{"compound": "K₂BiNbO₆", "space_group": "Fm-3m", "system": "in the K₂TaNbO₆ lattice", "method": "DFT (r2SCAN)", "calculated electronic band gap [eV]": 1.46}
{"compound": "SnSiO₄", "space_group": "P2₁", "method": "B3LYP", "calculated electronic band gap [eV]": 5.20}
{"compound": "Ga3P2As", "space_group": "I-4m2", "method": "DFT (PBE)", "calculated electronic band gap [eV]": 1.05}
{"compound": "Fe3RhN", "space_group": "Pm-3m", "system": "+1.6% biaxial strain in the (111) plane, other dimensions held", "method": "DFT (r2SCAN)", "calculated electronic band gap [eV]": 0.00}
{"compound": "Pb2TiSnO6", "space_group": "P4mm", "system": "+2% biaxial strain in the (001) plane, other dimensions held", "method": "DFT (PBEsol)", "calculated electronic band gap [eV]": 1.65}
{"compound": "InGa₃Sb₄", "space_group": "Amm2", "system": "pressure: 4 GPa", "method": "DFT (PBEsol)", "calculated electronic band gap [eV]": 0.00, "measured": "Ga0.75In0.25Sb (alloy, F-43m) at ambient pressure: band gap 0.5 eV (polycrystal, 300 K, electrical and optical)"}
{"compound": "Mg3H4O5", "space_group": "P-3m1", "method": "PBE0@PBE", "calculated electronic band gap [eV]": 6.79}
{"compound": "DyFePd₄", "space_group": "P-6m2", "system": "in the DyFeNi₄ lattice", "method": "LAK", "calculated electronic band gap [eV]": 0.00}
{"compound": "SnGeSi2O8", "space_group": "Immm", "system": "+4.5% shear strain between [001] and [100]", "method": "hybrid DFT (HSE06)", "calculated electronic band gap [eV]": 4.39}
{"compound": "tin monoxide (SnO)", "space_group": "Cmce", "system": "initial space group Cmc21", "method": "r2SCAN+D3(BJ)", "calculated electronic band gap [eV]": 1.69, "measured": "SnO (P4/nmm): band gap 0.7 eV (indirect, optical absorption)"}
{"compound": "Mg₂CdCaSe₄", "space_group": "Cm", "method": "DFT (PBEsol)", "calculated electronic band gap [eV]": 1.89}
{"compound": "W₂Mo", "space_group": "P-3m1", "method": "DFT (PBE)", "calculated electronic band gap [eV]": 0.00}
{"compound": "InGa₃TeSe₃", "space_group": "P3m1", "system": "-1.5% biaxial strain parallel to (0001)", "method": "r2SCAN+rVV10", "calculated electronic band gap [eV]": 1.10}
{"compound": "LaRhSn3", "space_group": "I4mm", "method": "DFT (r2SCAN)", "calculated electronic band gap [eV]": 0.00}
{"compound": "GeBiSbS4", "system": "sheet, +2% uniaxial strain in its plane, at right angles to a shortest lattice vector", "method": "DFT-LDA", "calculated electronic band gap [eV]": 0.00}
{"compound": "LiF₂H", "space_group": "R-3m", "system": "-2% biaxial strain parallel to (0001)", "method": "PBE0@PBE", "calculated electronic band gap [eV]": 11.27}
{"compound": "PbHgSSe", "space_group": "R3m", "system": "pressure: 3 GPa", "method": "HSE06@PBE", "calculated electronic band gap [eV]": 0.90}
{"compound": "HfTi₃Si₂Ge₂", "space_group": "Pm", "system": "-3.6% uniaxial strain parallel to [100]", "method": "DFT-LDA", "calculated electronic band gap [eV]": 0.00}
{"compound": "Sn₅S₈Se₂", "space_group": "P-3m1", "method": "r2SCAN+rVV10", "calculated electronic band gap [eV]": 1.05, "measured": "SnS1.6Se0.4 (alloy, P-3m1): band gap 1.9 eV (300 K, piezoreflectance)"}
{"compound": "WMo₂Si₆", "space_group": "C222", "method": "LAK", "calculated electronic band gap [eV]": 0.17}
{"compound": "WO3", "space_group": "Pm-3m", "system": "-0.5% biaxial strain in the (001) plane", "method": "PBE0@PBE", "calculated electronic band gap [eV]": 2.80, "measured": "unstrained WO3 (P21/c): band gap 2.8 eV (approximate)"}
{"compound": "GaAl₃O₆", "space_group": "R-3", "system": "(0001) in-plane biaxial strain of +2%, no out-of-plane cell relaxation", "method": "DFT (PBE)", "calculated electronic band gap [eV]": 4.15, "measured": "GaAl3O6 (alloy, R-3c): band gap 7.88 eV (film, XPS energy-loss onset)"}
{"compound": "gamma-SnF2", "space_group": "P41212", "system": "+1.5% uniaxial strain along [001]", "method": "DFT-LDA", "calculated electronic band gap [eV]": 3.15}
{"compound": "MnFe2Pt3Ni6", "space_group": "Pmm2", "system": "+3.6% biaxial strain in the (100) plane, other dimensions held", "method": "DFT (PBEsol)", "calculated electronic band gap [eV]": 0.00}